Computed values

crystal, space group, system, method, result, observed
Cu3V, "P6_3/mmc, No. 194", constrained to the VPd3 lattice, DFT (PBEsol), "elastic constant C13 22.79 GPa; elastic constant C33 123.6 GPa; elastic constant C44 29.87 GPa; highest spin moment of any atom 1.926 μB; Hill-averaged Poisson ratio 0.274; speed of sound (longitudinal, polycrystalline) 3.883 km s⁻¹", -
Os2NpSi2, "I4/mmm, No. 139", -, DFT (PBEsol), "elastic constant C13 148.7 GPa; elastic constant C33 299.2 GPa; elastic constant C44 73.59 GPa; highest spin moment of any atom 3.263 μB; Hill-averaged Poisson ratio 0.348; speed of sound (longitudinal, polycrystalline) 4.524 km s⁻¹", -
CuCo9WTi, "R3m, No. 160", -, DFT (PBEsol), "elastic constant C13 145.4 GPa; elastic constant C33 428.4 GPa; elastic constant C44 91.11 GPa; highest spin moment of any atom 1.351 μB; Hill-averaged Poisson ratio 0.315; speed of sound (longitudinal, polycrystalline) 6.061 km s⁻¹", -
Cd2ZnTi, "P4/mmm, No. 123", -, WC, elastic constant C13 83.40 GPa; elastic constant C33 136.8 GPa; elastic constant C44 69.98 GPa; Hill-averaged Poisson ratio 0.315, -
Au2Sr, "P6/mmm, No. 191", -, DFT (PBEsol), "elastic constant C13 37.44 GPa; elastic constant C33 52.22 GPa; elastic constant C44 23.15 GPa; Hill-averaged Poisson ratio 0.356; speed of sound (longitudinal, polycrystalline) 2.806 km s⁻¹; transverse acoustic velocity v_T in polycrystalline form 1.328 km s⁻¹", -
YLi2NaP2, "P-3m1, No. 164", -, DFT (PBEsol), "elastic constant C13 22.87 GPa; elastic constant C33 54.07 GPa; elastic constant C44 54.72 GPa; Hill-averaged Poisson ratio 0.132; speed of sound (longitudinal, polycrystalline) 6.059 km s⁻¹; transverse acoustic velocity v_T in polycrystalline form 3.946 km s⁻¹", -
InAgSe2, "R-3m, No. 166", -, DFT-LDA, "elastic constant C13 64.89 GPa; elastic constant C33 109.3 GPa; elastic constant C44 28.63 GPa; Hill-averaged Poisson ratio 0.347; speed of sound (longitudinal, polycrystalline) 4.006 km s⁻¹; transverse acoustic velocity v_T in polycrystalline form 1.940 km s⁻¹", "InAgSe2 (I-42d): longitudinal speed of sound = 3.3 km/s (by ultrasonic resonance interference, on a polycrystal); InAgSe2 (tetragonal chalcopyrite, I-42d): transverse speed of sound = 1.515 km/s (ceramic, ultrasonic resonance interference)"
VLiTe2, "P6_3/mmc, No. 194", -, r2SCAN meta-GGA, "elastic constant C13 27.11 GPa; elastic constant C33 79.79 GPa; elastic constant C44 31.05 GPa; Hill-averaged Poisson ratio 0.228; speed of sound (longitudinal, polycrystalline) 4.021 km s⁻¹; transverse acoustic velocity v_T in polycrystalline form 2.388 km s⁻¹", -
ZnHgMgS3, "P3m1, No. 156", -, DFT (PBEsol), "elastic constant C13 44.05 GPa; elastic constant C33 107.9 GPa; elastic constant C44 17.08 GPa; Hill-averaged Poisson ratio 0.358; speed of sound (longitudinal, polycrystalline) 4.349 km s⁻¹; transverse acoustic velocity v_T in polycrystalline form 2.045 km s⁻¹", -
Na2CdSTe, P3m1, -, PBEsol+D3, "elastic constant C13 22.91 GPa; elastic constant C33 44.43 GPa; elastic constant C44 19.64 GPa; Hill-averaged Poisson ratio 0.297; speed of sound (longitudinal, polycrystalline) 3.659 km s⁻¹; transverse acoustic velocity v_T in polycrystalline form 1.968 km s⁻¹", -
Na2InAlTe4, I-4, -, DFT (PBEsol), "elastic constant C13 19.42 GPa; elastic constant C33 16.48 GPa; elastic constant C44 9.82 GPa; Hill-averaged Poisson ratio 0.374; speed of sound (longitudinal, polycrystalline) 2.565 km s⁻¹; transverse acoustic velocity v_T in polycrystalline form 1.150 km s⁻¹", -
VMnPd6, P4/mmm, -, DFT (PBEsol), "elastic constant C13 169.8 GPa; elastic constant C33 275.4 GPa; elastic constant C44 127.6 GPa; highest spin moment of any atom 3.958 μB; Hill-averaged Poisson ratio 0.311; speed of sound (longitudinal, polycrystalline) 5.389 km s⁻¹", -